Computed values

Crystal, Space group, System, Functional, Result, measured
L12 AgAu3, Pm-3m, -, DFT-PBE, N(E) within ~0.4 eV of EF 0.281 states/eV per atom; alloy formation energy referenced to the Fm-3m phases of gold and silver -40.69 meV/atom, -
ordered Sr0.5Ca0.5, P4/mmm, -, DFT (r2SCAN), N(E) within ~0.4 eV of EF 1.145 states/eV per atom; alloy formation energy referenced to the Fm-3m phases of calcium and strontium 16.55 meV/atom, -
purple plague (AuAl2), -, -, DFT (r2SCAN), N(E) within ~0.4 eV of EF 0.287 states/eV per atom; directionally averaged bare plasma frequency 7.700 eV; ρ × λ (directional average) 10.22 10⁻¹⁶ Ω m², -
gold, Im-3m, -, WC, N(E) within ~0.4 eV of EF 0.278 states/eV per atom, -
fcc titanium, -, -, DFT-PBEsol, N(E) within ~0.4 eV of EF 1.632 states/eV per atom; directionally averaged bare plasma frequency 6.024 eV; ρ × λ (directional average) 5.272 10⁻¹⁶ Ω m², Ti (P63/mmc): plasma energy = 2.52 eV (Drude fit by eye to infrared optical constants)
Cr3Mo, Fm-3m, -, LAK, N(E) within ~0.4 eV of EF 0.631 states/eV per atom; alloy formation energy referenced to the Im-3m phases of chromium and molybdenum 69.29 meV/atom, -
NbMo, Pm-3m, (1+1) SL, DFT (r2SCAN), N(E) within ~0.4 eV of EF 0.639 states/eV per atom; Voigt–Reuss–Hill shear modulus 77.44 GPa; E_Hill 208.4 GPa; directionally averaged bare plasma frequency 8.349 eV; ρ × λ (directional average) 6.529 10⁻¹⁶ Ω m²; Hill-averaged Poisson ratio 0.345, -
RuPd3, Pm-3m, -, DFT-PBE, N(E) within ~0.4 eV of EF 1.618 states/eV per atom; Voigt–Reuss–Hill shear modulus 85.15 GPa; E_Hill 223.9 GPa; highest Γ-point phonon frequency of the simulation cell 212.4 cm⁻¹; alloy formation energy referenced to the Fm-3m phases of palladium and ruthenium 171.4 meV/atom; Hill-averaged Poisson ratio 0.315, -
ordered Hf0.25Ti0.75C, Pm-3m, -, DFT-PBE, N(E) within ~0.4 eV of EF 0.165 states/eV per atom; mixing energy relative to TiC and HfC in the Fm-3m structure 53.36 meV/atom, -
ordered Ta0.5Nb0.5C, P4/nmm, (2+2) SL, WC, N(E) within ~0.4 eV of EF 0.342 states/eV per atom, -
TaW, Pm-3m, -, DFT-PBEsol, N(E) within ~0.4 eV of EF 0.675 states/eV per atom; highest Γ-point phonon frequency of the simulation cell 201.7 cm⁻¹; alloy formation energy referenced to the Im-3m phases of tungsten and tantalum -107.9 meV/atom, -
rock-salt zirconium carbide, Fm-3m, -, DFT (LDA), N(E) within ~0.4 eV of EF 0.161 states/eV per atom, -